First-principles data

Calculations on Hf₆AgSb₂ (P6̄2m, #189) with PBEsol yield an E_form of -0.34 eV/atom.
With revTPSS, we obtain for SnGe₇Si₄ (Pm, #6) a calculated electronic gap between occupied and empty levels of 0.000 eV.
With r2SCAN, we obtain for MnCo₄Te₆ (R3̄, #148) (remark: not the ground state; doubtful: the reference from which the result counts may be unsound) a formation energy referenced to the R3̄ phases of Co₅Te₆ and Mn₅Te₆ of -27.87 meV/atom.
Calculations on a (010)-oriented GaAl₂As₂Sb surface (Imm2, #44) (t_film = 12.4 Å) with HSE12s yield an E_vac − E_CBM of 3.94 eV.
Calculations on a (010)-oriented KZrSe₂F surface (P2₁/m, #11) (t_film = 5.7 Å) with r2SCAN yield an average nearest-neighbor distance of 2.350 Å, an extent of the slab's atomic coordinates along the surface normal of 6.721 Å and a minimum interatomic distance of 1.911 Å.
Calculations on the (100) surface of Li2BaAs2 (I4/mmm) (13.5 Å film) with MS2 yield an ionization energy of 2.93 eV.
Calculations on a neutral La vacancy in LaTi2Ir2 (I4/mmm) (25-atom cell, from the pure elements) with r2SCAN yield an E_f of 3.99 eV.
With PBEsol, we obtain for RbMnAs (P4/nmm, #129) (remark: doubtful: this method may have relaxed the cell to another structure than the given one) a lattice constant a of 4.059 Å and a c-axis length of 11.34 Å. As measured, it has a = 4.426 Å (288.3 K, neutron powder diffraction).
Calculations on a molybdenum substitutional on tantalum in Ti₃TaRu₂ (P4/mmm, #123) (1-in-4 replacement) with HSE06 yield a ΔE_sub of 0.21 eV.
With r²SCAN+D3(BJ), we obtain for Nb4TeSe3S4 (Pm) (remark: doubtful: it includes the strain energy of another functional's geometry) a formation energy referenced to the R3m phases of NbSeS and NbTeS of -2.518 meV/atom.
With r2SCAN, we obtain for a neutral Se-on-Te antisite (next to 2 Mg and 2 Zn) in MgZn3SeTe3 (Cm) (32-atom cell) a calculated widest band gap in the vicinity of the Fermi level of 1.504 eV and a calculated electronic gap between occupied and empty levels of 1.504 eV.
With PBEsol, we obtain for the (110) surface of Ag2PbBr4 (C2/m) (12.7 Å film) a calculated minimum direct energy gap of 2.391 eV.
With r2SCAN, we obtain for MgNiSi (I4/mmm, #139) an electronic density of states near the Fermi level (within about 0.4 eV) of 0.493 states/eV per atom.
With PBEsol, we obtain for Sn₃Si₂CGe₄ (C2, #5) a formation energy referenced to the I4̄ phases of Si₅CGe₄ and Sn₅CGe₄ of 6.300 meV/atom.
With HSE06, we obtain for a (110)-oriented TiRu₅Si₄ surface (P4/mmm, #123) (t_film = 6.2 Å) an electronic density of states near the Fermi level (within about 0.2 eV) of 0.366 states/eV per atom.
Calculations on a (001)-oriented BiAsS₃ surface (Pnma, #62) (t_film = 6.5 Å) with r²SCAN+rVV10 yield an ionization energy of 5.97 eV.
With rev-vdW-DF2, we obtain for a (100)-oriented film of V₂WSi₂ (≈10-Å-thick layer with the outermost V substituted by Mo, indices in the ordered crystal's lattice basis) an electronic density of states near the Fermi level (within about 0.2 eV) of 0.661 states/eV per atom.
With HSE06, we obtain for Cd substituting for Zn in Hf4ZnGaN2 (P-6m2) (1 in 4) an electronic density of states near the Fermi level (within about 0.4 eV) of 0.256 states/eV per atom.
Calculations on ZrTiPd (P4/mmm, #123) with PET-OMAD-S (machine-learned potential) yield a minimum optical phonon frequency ω_min at the Γ point (imaginary modes negative) of 88.20 1/cm.
With r2SCAN, we obtain for Hf₂CoNi₆ (C2/m, #12) a lattice constant a of 4.643 Å, a b lattice parameter of 8.070 Å, a c-axis length of 6.232 Å, a ρ_calc of 11.34 g cm⁻³, an average nearest-neighbor distance of 2.442 Å and a β (conventional cell) of 105.5 degrees.
Calculations on a (110) film of MnCo2Al (about 10 Å thick, with Si for the outermost Al) with PBEsol yield a net magnetic moment μ of 1.11 Bohr magnetons per atom.
Calculations on CsCl-type TmCd (Pm-3m) with PET-OMat-S (machine-learned potential) yield a volume per atom of 25.3 Å³ per atom. When TmCd (Pm-3m) is measured, the volume is 24.21 Å³/atom (diffraction).
Calculations on a rhenium substitutional on indium (site 1 of 2) in c-indium oxide (1-in-16 replacement) with HSE06 (remark: doubtful: the moment doesn't fit the electron count, so bands are partly filled on this k-mesh) yield a calculated widest band gap in the vicinity of the Fermi level of 1.426 eV, a calculated electronic gap between occupied and empty levels of 0.000 eV, a total magnetic moment per cell of 2.25 μ_B and a maximum atom-resolved spin moment of 2.569 μ_B. As measured, undoped In2O3 (Ia-3) has a band gap of 2.7 eV (300 K, indirect).
Calculations on neutral zinc on the indium site in ZrRhZnIn (F4̄3m, #216) (32-atom cell, chemical potentials of the pure elements) with AM05 (remark: doubtful: it includes the strain energy of another functional's geometry) yield an E_f of 0.37 eV.